When AgCuAl$_2$ [P-6m2, #187] is calculated with EAM (force field) (remark: doubtful: it relaxed to a cell whose proportions differ from the given one's by over 8%), the cell volume per atom is 15.6 Å^3/atom.

When Rb$_2$ZrWCl$_6$ [P-3m1, #164] is calculated with DFT (PBEsol), the calculated energy gap is 0.42 eV.

When Li2Mg2CO [R3m] is calculated with MACE-MPA-0 (machine-learned potential), the cell volume per atom is 11.4 Å^3/atom.

We ran r2SCAN+D3(BJ) on 3R-gallium selenide (+2% biaxial strain in the (0001) plane, other dimensions held) and found that its calculated lowest direct bandgap is 1.026 eV. Experiment gives unstrained GaSe (R3m) a band gap of 2.0 eV.

We ran r2SCAN meta-GGA on TaTi$_3$Si$_4$ [Pmmm, #47] (-3% uniaxial strain along [001]) and found that its density of states N(E) averaged over approximately E$_F$ ± 0.2 eV is 0.558 states/eV per atom.

When Ga$_5$AlN$_6$ [P3m1, #156] (on the lattice of In5AlN6) is calculated with DFT-LDA, the calculated energy gap is 0.57 eV.

When HfSi$_3$O$_8$ [Immm, #71] is calculated with HSE06@PBE, the calculated energy gap is 5.65 eV.

We ran SevenNet-0 (machine-learned potential) on Pt3In7 [Im-3m] and found that its cell volume per atom is 22.2 Å^3/atom. In the lab, it shows a volume of 20.95 Å³/atom (293 K, diffraction).

We ran rVV10 on ordered W$_{0.25}$Mo$_{0.75}$Se$_{0.5}$Te$_{1.5}$ [P3m1, #156] (+2.4% biaxial strain in the (0001) plane, other dimensions held) (remark: doubtful: the gap is so narrow that the bands may be crossed or inverted) and found that its calculated lowest direct bandgap is 0.160 eV.

We ran DFT (PBEsol) on LuAP [R3c, #161] (-0.8% biaxial strain in the (0001) plane) and found that its static k value is 17.9. Measurements on LuAlO3 (orthorhombic, Pnma) find a static permittivity of 12 (film, accumulation capacitance).

We ran MACE-MPA-0+D3(BJ) (machine-learned potential) on ordered Cd$_{0.5}$Zn$_{0.5}$SnO$_3$ [R3, #146] (-1.5% biaxial strain in the (10-10) plane) and found that its strain energy per atom is 3.723 meV atom⁻¹ and its mean in-plane normal stress in the tension-positive convention is -3.275 GPa.

We ran PBE+U on FeCo$_2$F$_9$ [P1, #1] and found that its magnetization M is 0.00 Bohr magnetons per atom.

When Ti$_2$TaMo$_3$ [Cmmm, #65] (+2% biaxial strain in the (001) plane) is calculated with EAM (force field), the cell volume per atom is 17.0 Å^3/atom.

When cubic perovskite TlGeI$_3$ is calculated with PET-OMat-S (machine-learned potential), the lowest zone-centre optic mode frequency (negative when imaginary) is -86.22 1/cm.

When wurtzite Si$_{0.5}$Ge$_{0.5}$ (-2.4% biaxial strain in the (11-20) plane) is calculated with Tersoff (force field), the strain energy per atom is 14.98 meV atom⁻¹ and the mean in-plane normal stress in the tension-positive convention is -4.850 GPa.

We ran DFT (PBE) on ordered GeS$_{0.4}$Se$_{0.6}$ [Immm, #71] and found that its formation energy per atom is -0.23 eV atom⁻¹.